We ran DFT-PBE on orthorhombic HfPbO$_{4}$ (Cmmm, no. 65) and found that its lowest optical phonon at the zone centre (negative if imaginary) is 91.88 cm⁻¹.
When trigonal HfZrSn$_{3}$S$_{5}$Se$_{5}$ (P3m1, no. 156) is calculated with DFT-HSE06, the calculated smallest direct gap is 1.519 eV.
We ran DFT-r2SCAN on hexagonal Mg$_{2}$PCl (P$\bar{6}$m2, no. 187) and found that its energy of formation is -1.12 eV per atom.
We ran DFT-PBEsol on tetragonal IrMn (P4/mmm, no. 123) (uniaxial strain ∥ [110]: +1.5%) (remark: doubtful) and found that its net moment is 0.50 μB per atom.
When tetragonal Hf$_{2}$ZrTi$_{2}$N$_{5}$ (I4/mmm, no. 139) (+1.5% (001) biaxial strain) is calculated with DFT-PBEsol, the volume is 11.0 Å³ per atom.
We ran MACE-MPA-0 (machine-learned potential) on monoclinic ordered Si$_{0.5}$Sn$_{0.5}$ (C2/c, no. 15) (+1% (001) biaxial strain) and found that its lowest optical phonon at the zone centre (negative if imaginary) is 60.72 cm⁻¹.
When monoclinic K$_{2}$Sn$_{2}$Se$_{5}$ (C2/c, no. 15) (under 4.5 GPa) is calculated with HSE06@PBE (remark: doubtful: the k-points may have missed a band edge, or a crossing of bands), the calculated band gap is 1.54 eV.
We ran DFT-PBEsol on WZ aluminum arsenide (+3% shear deformation between [0001] and [11$\bar{2}$0]) and found that its mean distance to the nearest neighbour is 2.451 Å, its shortest distance from Al to its first shell of neighbours is 2.451 Å and its longest distance from Al to its first shell of neighbours is 2.467 Å.
When CuCr2Se4 (Fd-3m) (+1.6% uniaxial strain along [001]) is calculated with DFT-PBEsol, the density of states within about 0.4 eV of the Fermi level is 0.348 states/eV per atom, the spin polarisation near the Fermi level is 66.94 %, the largest spin moment on one atom is 2.765 μB, the energy relative to the unstrained cell is 1.227 meV/atom and the uniaxial stress, positive in tension is 1.320 GPa. Experiment gives unstrained CuCr2Se4 (spinel, Fd-3m) an ordered moment of 2.8079 μB (for Cr, 4.2 K, B site).
When tetrataenite (NiFe) (+2% biaxial strain in (001), no Poisson relaxation) is calculated with DFT-r2SCAN, the density of states within about 0.2 eV of the Fermi level is 0.630 states/eV per atom, the mean Fermi velocity is 4.824 10⁵ m/s, the spin polarisation near the Fermi level is -53.48 % and the largest spin moment on one atom is 2.926 μB. Experiment gives unstrained Fe0.5Ni0.5 (alloy, Fm-3m) an ordered moment of 2.54 μB (single crystal, for Fe, 300 K, disordered, neutron scattering).
We ran DFT-r2SCAN on 3C-germanium carbide (uniaxial strain ∥ [111]: +1.2%) and found that its calculated smallest direct gap is 3.603 eV.
We ran DFT-PBE on trigonal Ga$_{2}$AlP$_{3}$ (P3m1, no. 156) (remark: doubtful: it includes the strain energy of another functional's geometry) and found that its energy of formation is -0.49 eV per atom.
When Ba2Bi2O2Se3 (C2/m) (+0.75% uniaxial strain along [010]) is calculated with DFT-PBEsol, the longest distance from Ba to its first shell of neighbours is 2.625 Å and the mean transverse strain is -0.203 %.
When tetragonal RuCoPt2Si8 (P4mm, #99) is calculated with MACE-MPA-0 (machine-learned potential) (remark: without LO-TO splitting), the top optical phonon is 349 cm⁻¹.
We ran DFT-PBE on triclinic ScAl$_{5}$WO$_{12}$ (P1, no. 1) and found that its volume is 9.8 Å³ per atom.
We ran Stillinger-Weber (force field) on wurtzite ZnSe (P63mc) (+2.4% biaxial strain in the (10-10) plane, other dimensions held) (remark: without LO-TO splitting) and found that its top optical phonon is 324 cm⁻¹. In the lab, unstrained ZnSe (zincblende, F-43m) shows a highest zone-centre phonon of 207 cm⁻¹ (Raman scattering).